| compound | symmetry | case | experimental value | functional | cell volume per atom [A^3/atom] |
|---|---|---|---|---|---|
| Pr8Si4O17N2 | P1 | - | - | r²SCAN | 15 |
| RbFeBeAs2 | Pmmn, orthorhombic | - | - | r2SCAN+rVV10 | 21 |
| TlFeO2 | I-42d, tetragonal | - | - | HSE06 | 17 |
| CaMnSi2O6 | C2, monoclinic | - | CaMnSi2O6 (C2/c): volume 11.48 Å³/atom (diffraction) | r2SCAN+U | 12 |
| CsK2As7 | P-1, triclinic | - | - | r2SCAN+rVV10 | 36 |
| Sr(OH)2 | Pnma | - | - | r2SCAN+rVV10 | 11 |
| W3ReB2 | Fmm2 | no spin | - | r²SCAN | 12 |
| La2NiO4 | I4/mmm, tetragonal | - | volume 13.61 Å³/atom (diffraction) | r2SCAN+U+rVV10 | 13 |
| CaMgP2S6 | P312, trigonal | - | - | GGA-PBE | 27 |
| Pt2NiGe | I4/mcm, tetragonal | - | - | r²SCAN | 14 |
| KAl9O14 | P2_1/c, monoclinic | - | volume 10.78 Å³/atom (298 K, diffraction) | r²SCAN | 11 |
| CaMnO4H3 | P-1, triclinic | - | - | r2SCAN+U+rVV10 | 9 |
| LaAuGe | I4_1md, tetragonal | - | LaAuGe (P63mc): volume 23.45 Å³/atom (diffraction) | r²SCAN | 24 |
| Sr2ZrTiO6 | I4/m, tetragonal | - | - | r²SCAN | 13 |
| Cs2PtHg | P-3m1, trigonal | - | - | r²SCAN | 41 |
| Nb2ZnC | P6_3/mmc, hexagonal | - | - | r²SCAN | 15 |
| U2FeP2 | P63/mmc | - | - | GGA-PBE | 18 |
| TaReRu2 | Fm-3m, cubic | - | - | r²SCAN | 15 |
| Y2ZnGe | P2_1/m, monoclinic | - | - | BEEF-vdW | 24 |
| LiRhTiO4 | Pmc2_1, orthorhombic | - | - | r²SCAN | 10 |
| MnCoSi | P-62m, hexagonal | - | MnCoSi (Pnma): volume 12.34 Å³/atom (diffraction) | r²SCAN | 12 |
| La2MoO5 | I4/m, tetragonal | - | - | GGA-PBE | 15 |
| iron(II) fluoride | Imma, orthorhombic | - | FeF2 (P42/mnm): volume 12.17 Å³/atom (diffraction) | r2SCAN+U | 19 |
| vanadium pentoxide | Cc, monoclinic | - | V2O5 (Pmmn): volume 12.91 Å³/atom (diffraction) | r²SCAN | 19 |